Computed values

crystal; space group; case; method; remark; result; measured
La2O2(CN2); Cmce; -; DFT (r2SCAN); -; bulk modulus 106 GPa; -
rock-salt ZrC; Fm-3m; (100) surface; the study of adsorption in HSE06+D4 (starting from r2SCAN's structures); -; "adsorption energy of H by HSE06+D4 -0.80 eV; adsorption energy of N by HSE06+D4 -0.31 eV; adsorption energy of H less that of N by HSE06+D4 -0.50 eV"; -
tetragonal BaPdSe; #139; -; DFT (r2SCAN); -; formation energy -1.22 eV per atom; -
monoclinic Ba5Ru2O9(O2); #15; (110) surface plane; r2SCAN+rVV10; perhaps lowered by a distortion; surface energy 0.99 J/m²; -
monoclinic LiCu2Cd4Ga3Se10; #5; -; DFT (r2SCAN); -; formation energy -0.70 eV per atom; -
monoclinic BiO2; #15; -; DFT (r2SCAN); -; volume 14.2 Å³ per atom; BiO2 (P21/m): volume 23.80 Å³/atom (298 K, diffraction)
CeIn5(BO3)6; P-3; -; DFT (r2SCAN); -; "shear modulus 67 GPa; Young's modulus 176 GPa"; -
cubic Y3TiO6; #206; -; r2SCAN+U; the magnetic order is undecided; "largest atomic moment 0.73 μB; magnetisation 0.08 T; lead of parallel spins over the best other order 0.0 meV per magnetic atom"; -
trigonal TlGa2(OH)6F3; #165; -; HSE06+D3; -; "calculated least direct gap 4.32 eV; calculated band gap with spin-orbit coupling 4.31 eV; density 4.95 g/cm³; energy above competing phases 45 meV/atom"; -
trigonal ScGeTe3; #162; -; DFT (r2SCAN); -; bulk modulus 18 GPa; -
MnNi2Pd3; P-3m1; -; DFT (r2SCAN); -; volume 13.6 Å³ per atom; -
orthorhombic ZnSc2Se4 (101); #62; -; DFT (r2SCAN); -; ionization potential 5.57 eV; -
monoclinic GdY2Sc3O6(O2)3; #8; -; DFT (r2SCAN); -; formation energy -3.02 eV per atom; -
tetragonal LiBaAgTe2; #119; neutral vacancy on the tellurium sublattice (V(Te)), tellurium chemical potential at its upper limit; r2SCAN+rVV10; -; formation energy 2.74 eV; -
Ga8SbAs7; F-43m; -; DFT (r2SCAN); -; net magnetic moment 0.00 μB per atom; -
Pt8PTe7; P-4m2; -; DFT (r2SCAN); -; net magnetic moment 0.00 μB per atom; -
LaSe2; P21/c; (100) surface; r2SCAN+rVV10; -; ionization potential 5.31 eV; -
tetragonal LiGa2PN4; #82; -; DFT (r2SCAN); -; net magnetic moment 0.00 μB per atom; -
cubic ordered Hf0.5Zr0.5Ni3 (110); #225; spin-restricted; DFT (PBEsol); -; surface energy 2.55 J/m²; -
Ca6Mg20In3; R-3m; -; DFT (r2SCAN); -; formation energy -0.16 eV per atom; -
rhombohedral Ge2TeI2; #166; interstitial hydrogen (H(i)); r2SCAN+rVV10, against HSE06's band edges; -; "defect's donor level, below the conduction-band bottom 1.23 eV; defect's acceptor level, above the valence-band top 0.41 eV; defect's deepest level, from the nearer band edge 0.41 eV; formation energy of interstitial H⁺ at the valence-band top 1.22 eV"; -
Li2LaCoH8; P-3m1; -; hybrid DFT (HSE06); -; "calculated least direct gap 3.45 eV; calculated band gap with spin-orbit coupling 2.61 eV"; -
Zr3TaC4; Pm-3m; (100) surface; the study of adsorption in HSE06+D4 (starting from r2SCAN's structures); -; adsorption energy of H by HSE06+D4 -0.52 eV; -
Mg5P2ON6; Cmc21; -; r2SCAN+rVV10; -; "density 3.11 g/cm³; cohesive energy 4.83 eV/atom"; -
monoclinic Cu2AuO4 (130); #15; -; r2SCAN+U+rVV10; -; surface energy 1.44 J/m²; -
Li3Cu(SO4)2·2H2O; P1; -; DFT (r2SCAN); -; volume 10.5 Å³ per atom; -
Ag5Hf2F13; P1; -; r2SCAN+rVV10; -; "shear modulus 10 GPa; Young's modulus 28 GPa"; -
trigonal KAgIn2O4; #164; -; DFT (r2SCAN); -; "density 6.25 g/cm³; energy above competing phases -1 meV/atom; cohesive energy 4.00 eV/atom"; -
tetragonal Li3Mg2Be2Al3S10; #122; neutral vacancy on the magnesium sublattice (V(Mg)); DFT (r2SCAN); -; change of the net moment by a vacancy 2 μB; -
tetragonal Zn2SnGeAs4 (100); #82; -; DFT (r2SCAN); -; surface energy 0.73 J/m²; -
triclinic PbMo2O5(SeO3)2; #2; -; r2SCAN+rVV10; -; net magnetic moment 0.00 μB per atom; -
tetragonal Mg4As2O; #139; -; hybrid DFT (HSE06); -; "calculated least direct gap 2.26 eV; calculated band gap with spin-orbit coupling 1.82 eV"; -